Computed values

| Formula | Space group | System | Functional | Result | experiment |
|---|---|---|---|---|---|
| As2O6Pb | P-31m, no. 162 | bands: hse06, direction: fastest, kelvin: 300, field: 100, length: 50 | ensemble Monte Carlo (on r2SCAN's valleys corrected by HSE06) | transient electron drift velocity averaged over the initial 50 nm at 100 kV/cm 0.65 10⁷ cm/s; Monte Carlo electron mobility along the field 83 cm²/Vs | - |
| orthorhombic InS | Pnnm, no. 58 | - | HSE06+D3 | atomic volume 22.7 Å³/atom | volume = 23.29 Å³/atom (diffraction) |
| ilmenite NiO3Ti | - | - | Boltzmann equation in r2SCAN+U | κC/(κP + κC) at T = 300 K (r2SCAN+U phonon BTE) 4.00 %; average phonon linewidth-to-frequency ratio at 300 K from the Boltzmann transport equation with r2SCAN+U 2.00 % | - |
| HgZnI4 | I41cd | - | r2SCAN | theoretical density 5.13 g/cm3; decomposition energy (negative if stable) 2 meV atom⁻¹; atomisation energy per atom 1.69 eV/atom | - |
| O3SbSc | R-3, no. 148 | start: r²SCAN, carriers: holes | G0W0 from r2SCAN, with spin-orbit coupling where it matters, at 300 K | G0W0 hole density-of-states effective mass 1.65 m0 | - |
| C22H3 | P-1 | - | r2SCAN+rVV10 | theoretical density 2.17 g/cm3; decomposition energy (negative if stable) 38 meV atom⁻¹ | - |
| LaCu3Mo6As2S6 | R-3 | - | r2SCAN | E_form -0.62 eV/atom | - |
| Ba6Gd2O18Te3 | I4/mmm, no. 139 | - | harmonic phonons (r2SCAN, with PBEsol's Born charges) | lowest zone-centre optical mode frequency calculated with r2SCAN (negative if imaginary) 48 1/cm; frequency of the top phonon branch at Γ at the r2SCAN level, ignoring LO-TO splitting 753 1/cm; ω_min at cell-doubling q-points (r2SCAN, negative if imaginary) 18 1/cm; frequency of the leading phonon instability in r²SCAN (negative, 0 if no mode is unstable) 0 1/cm; maximum phonon wavenumber at the r2SCAN level 753 1/cm; r²SCAN mean phonon frequency 302 1/cm | - |
| CuHf4Ni3Sn4 | P-43m, no. 215 | - | r2SCAN | theoretical density 10.46 g/cm3; decomposition energy (negative if stable) 12 meV atom⁻¹; atomisation energy per atom 5.27 eV/atom; total density of states (TDOS) at EF 0.26 per eV per atom | - |
| CdSe4Zn3 | P-43m, no. 215 | - | HSE06 | calculated bandgap energy 2.04 eV | CdSe4Zn3 (alloy, F-43m): band gap = 2.46 eV (film, 15 K, photoluminescence) |
| H4Lu2O2Sr | P-3m1, no. 164 | - | r2SCAN, without spin-orbit coupling, over all directions | electron band mass 0.89 m0 | - |
| RhSSe2Y | Pnma, no. 62 | - | HSE06+D3 | calculated bandgap energy 1.10 eV | - |
| AlCo2Ge | Fm-3m, no. 225 | - | r2SCAN | calculated bandgap energy 0.00 eV | - |
| (As2)(As4S4) | P-4m2 | (102) surface | r2SCAN+rVV10 | surface energy 0.11 J/m2 | - |
| O6PdSn2 | P4_2/mnm, no. 136 | - | r2SCAN | net magnetization 0.00 μ_B/atom | - |
| InSe2Tl | R-3m, no. 166 | - | HSE06+D3 | net magnetization 0.00 μ_B/atom | - |
| AsBrCdHg | Pmma, no. 51 | - | r2SCAN+rVV10 | net magnetization 0.00 μ_B/atom | - |
| Li2PdH3 | Cmcm | - | r2SCAN | atomic volume 8.0 Å³/atom | - |
| As2NiS4 | P2_1/c, no. 14 | - | HSE06+D3 | atomic volume 20.9 Å³/atom | - |
| Ge4PSbTe4 | R3m, no. 160 | (11-20) slab | r2SCAN | surface energy 0.40 J/m2 | - |
| CuNb3O8 | P-1, no. 2 | temperature: 300 | r2SCAN | r2SCAN-BTE phonon thermal conductivity at 300 K, maximised over all directions 6.49 W m⁻¹ K⁻¹; mean κ_lat at 300 K with no phonon–isotope scattering (r2SCAN phonon BTE) 4.61 W m⁻¹ K⁻¹; four-phonon (4ph) share of scattering among the phonons responsible for heat transport at 300 K from the Peierls–Boltzmann equation in r2SCAN 13.3 %; thermal-conductivity-weighted median phonon mean free path at 300 K from r2SCAN BTE calculations 5.9 nm; aa component of the lattice thermal conductivity tensor at 300 K (BTE with r2SCAN force constants) 6.02 W m⁻¹ K⁻¹; κ_lat,b (300 K, BTE, r2SCAN) 6.08 W m⁻¹ K⁻¹ | - |
| alpha-CF4 | C2/c, no. 15 | (100) slab | r2SCAN+rVV10 | surface energy 0.09 J/m2 | - |
| AgMn4O8 | Cm, no. 8 | temperature: 300, mass of: Ag, mass: 45.0 | Boltzmann equation in the hybrid HSE06, with Ag's mass set to 45 | phonon ⟨Γ/ω⟩ at 300 K (HSE06, BTE, modified mass for one element) 2.08 %; relative coherence contribution to the lattice thermal conductivity at 300 K (BTE, HSE06, mass of one element modified) 2.38 %; 4ph share of the total scattering rate of heat-carrying phonons at 300 K (HSE06 phonon BTE, mass substitution on one element) 14.1 %; phonon mean free path at 50% cumulative lattice thermal conductivity at 300 K (BTE, HSE06, one element's mass changed) 25.2 nm | - |
| AsInMgSe | P3m1, no. 156 | - | HSE06 | atomic volume 27.7 Å³/atom | - |